DFT results

Rh6Ga5 (No. 139) was studied in r2SCAN, where its formation energy equals -0.66 eV per atom.
Within PBEsol, Ag2CuAsSe4 (No. 82) is found to have a density ρ of 5.89 g/cm3, a formation energy with respect to competing phases of 39 meV atom⁻¹ and an electronic density of states at the Fermi level N(E_F) of 0.12 per eV per atom.
Within the RPA on the bulk modulus (on r2SCAN's orbitals), CdAl4Sb4S (No. 160) is found to have a RPA bulk modulus of 58.2 GPa.
barite-type BaSeO4 was studied in diffusion Monte Carlo on cohesion (with LDA's fixed nodes, against r2SCAN), where its ΔE_coh (DMC − DFT) equals -0.07 eV per atom.
Within r2SCAN+rVV10, KTm2Cu3Se5 (No. 63) is found to have a density ρ of 6.71 g/cm3 and a formation energy with respect to competing phases of 6 meV atom⁻¹.
Within r2SCAN+rVV10, CdZnMnTe3 (Imm2) is found to have a density ρ of 5.48 g/cm3, a formation energy with respect to competing phases of 18 meV atom⁻¹ and a cohesive energy of the solid of 2.85 eV per atom.
Ba3AlP3 (Cmce) was studied in diffusion Monte Carlo on cohesion (with LDA's fixed nodes), where its E_coh (DMC) equals 4.02 eV per atom.
Mo4N3 (No. 44) was studied in r2SCAN+DMFT at 600 K, where its relative DMFT spectral weight of the magnetic ions at the poorer gap edge (taken as 0 for no gap or a gap set by a wide band) equals 0.00 %.
Mn2VGa (No. 123) was studied in r2SCAN, where its formation energy equals -0.29 eV per atom.
Within r2SCAN, Sr4LaO(BO3)3 (No. 8) is found to have a compression modulus of 92 GPa.
YCrB4 (No. 55) (no spin) was studied in r2SCAN+rVV10, where its average volume per atom equals 9.7 A^3/atom. Experimentally, YCrB4 (Pbam) has a volume of 9.87 Å³/atom (diffraction).
Mn4FeAl5 (No. 123) was studied in r2SCAN, where its compression modulus equals 104 GPa.
CsSnSbTe3 (No. 11) was studied in G₀W₀@r2SCAN, where its calculated E_g,dir − E_g (G0W0, no excitonic effects) equals 0.04 eV.
Within r2SCAN+rVV10, Ca2ZrO4 (No. 55) is found to have a net magnetization of 0.00 Bohr magnetons per atom.
NdRhIn2 (Cmcm) was studied in r2SCAN, quasi-harmonic to first order, where its r2SCAN-calculated average linear thermal expansivity at T = 300 K equals 13.0 ppm/°C, its average linear thermal expansion coefficient from 300 to 1000 K calculated with r2SCAN equals 13.3 ppm/°C, its Grüneisen γ (300 K, r²SCAN) equals 1.88, its (∂P/∂T)_V at 300 K (r2SCAN) equals 3.41 MPa/K, its r2SCAN a-axis CTE at 300 K equals 6.7 ppm/°C and its r2SCAN lattice thermal expansion coefficient (1/b)(db/dT) at 300 K equals 15.6 ppm/°C.
Within r2SCAN+rVV10, ZnGa2GeN4 (No. 121) is found to have a density ρ of 6.14 g/cm3, a formation energy with respect to competing phases of 5 meV atom⁻¹ and a cohesive energy of the solid of 4.42 eV per atom.
Within r2SCAN, the (10-10) surface of TaAg2 (P6/mmm) is found to have a specific surface energy of 1.83 J m⁻².
Within r2SCAN, Reuss's bound at 300 K, Sr2PbO4 (No. 55) is found to have a B_R (300 K, r2SCAN) of 98.6 GPa.
Within r2SCAN, AlHfN2 (No. 123) is found to have a net magnetization of 0.00 Bohr magnetons per atom.
Within r2SCAN+rVV10, Li2BeI4 (105) (No. 82) is found to have a specific surface energy of 0.26 J m⁻².
The (310) surface of HgZn2Te2S (Cmc21) was studied in r2SCAN+rVV10, where its specific surface energy equals 0.40 J m⁻².
Within diffusion Monte Carlo on cohesion (with LDA's fixed nodes, against r2SCAN), Sc2OSe2 (No. 12) is found to have a ΔE_coh (DMC − DFT) of -0.09 eV per atom.
Within r2SCAN, NdPtIn (P-62m) is found to have a modulus of rigidity of 34 GPa and an elastic modulus of 91 GPa.
Within HSE06, Lu2MnTiO6 (P21/c) is found to have a maximum local magnetic moment of 4.16 Bohr magnetons, a magnetization of 0.00 T and a ferromagnetic stabilization energy relative to the lowest competing magnetic order of -3 meV per magnetic atom.